First-principles data

α-ZnP2O6 | HSE06 hybrid DFT | calculated min. direct gap: 7.07 eV | mass per unit volume: 3.55 g/cc | energy above the convex hull of competing phases: 10 meV atom⁻¹; vs expt.: ZnP2O6 (amorphous): density = 2.88 g/cm³ (melt-quenched glass)
Hf2Hg2N (P-3m1), (01-12) surface | r2SCAN meta-GGA | surface energy: 1.25 J/m^2
LaRhZnSi2 (I-4m2, #119) | r2SCAN meta-GGA | average formation energy E_f for a vacancy set: 1.74 eV
CaBe2N2 (P4/mbm, #127) | r2SCAN meta-GGA | average volume per atom: 10.8 Å³/atom; vs expt.: CaBe2N2 (I4/mcm): volume = 10.64 Å³/atom (diffraction)
Rh2TiIn (C2/m, #12) | DFT (PBEsol) | mass per unit volume: 9.99 g/cc | density of states at the Fermi level: 0.30 per eV per atom
Hf7SnV8W4O48 (P1, #1) | r2SCAN meta-GGA | average volume per atom: 17.3 Å³/atom
Sc2Te2Se (Immm, #71) | r2SCAN meta-GGA | ΔE_f: -1.57 eV per atom
NaCaMgZrCo3Si3 (P4/nmm) | r2SCAN+rVV10 | Wulff shape elongation: 1 | flatness of the equilibrium crystal shape: 4.33 | dominant facet family's share of the equilibrium crystal shape (ECS) area: 68 % | surface energy weighted by Wulff facet area fractions: 0.79 J/m^2 | formation energy E_f of 5 nm NPs: -0.356 eV per atom | equilibrium morphology sphericity: 0.66
PdO2 (Pnma, #62) | r2SCAN+rVV10 | mass per unit volume: 6.96 g/cc | energy above the convex hull of competing phases: 26 meV atom⁻¹ | E_coh per atom: 3.86 eV per atom; vs expt.: PdO2 (rutile, P42/mnm): density = 7.44 g/cm³ (powder, pycnometric)
AcMo6S8 (R-3, #148) | r2SCAN meta-GGA | mass per unit volume: 6.08 g/cc | energy above the convex hull of competing phases: -69 meV atom⁻¹ | E_coh per atom: 5.19 eV per atom | density of states at the Fermi level: 0.53 per eV per atom
TlIn3P4S16 (P-4, #81) | HSE06+D3 | bandgap calculated with spin–orbit coupling (SOC): 2.57 eV | mass per unit volume: 3.53 g/cc | energy above the convex hull of competing phases: 27 meV atom⁻¹
LiAl3 (P6_3/mmc, #194) | DFT (PBEsol) | shear modulus: 34 GPa | elastic modulus (E): 87 GPa
double perovskite Ba2NiMoO6 (Fm-3m), (111) surface | r2SCAN+U (remark: may be polar) | surface energy: 1.55 J/m^2
CdZn2BeTe4 (P-42m) | r2SCAN+rVV10 | magnetization M: 0.00 μB/atom
CdIn4As4Te (C2/m) | r2SCAN+rVV10 | magnetization M: 0.00 μB/atom
(VO)2(SO4)2·H2O (P-1, #2) | r2SCAN+U+rVV10 | mass per unit volume: 2.72 g/cc | energy above the convex hull of competing phases: 43 meV atom⁻¹
Y2CdSe4 (Cmc2_1, #36), neutral V_Se | r2SCAN+rVV10 | total magnetic moment change ΔM upon vacancy formation: 0.00 μ_B
La7BiO12 (Pa-3, #205) | r2SCAN+rVV10 | magnetization M: 0.00 μB/atom
CsTbTeCl2 (P4/mbm, #127), (100) surface plane | r2SCAN+rVV10 (remark: 4f levels left out) | electron affinity at the semilocal level: 3.37 eV | semilocal IP: 5.27 eV
Mg30SiTe32 (Cm), (100) surface | r2SCAN+rVV10 (remark: may be polar) | surface energy: 0.49 J/m^2
UNF3 (R-3c, #167) | r2SCAN+rVV10 | average volume per atom: 11.9 Å³/atom
Ta2Fe3AlSb (Pnma), (100) surface, no spin | r2SCAN meta-GGA | surface energy: 1.93 J/m^2
Lu9V6C14 (C2/m) | r2SCAN meta-GGA | bulk modulus B_0: 176 GPa
Li4Ba3Si2N6 (C2/m) | an estimate of Ce³⁺'s light (r2SCAN+U ΔSCF and a learned potential's force constants, scaled to measurement) | estimated Ce³⁺ 5d→4f emission energy: 1.83 eV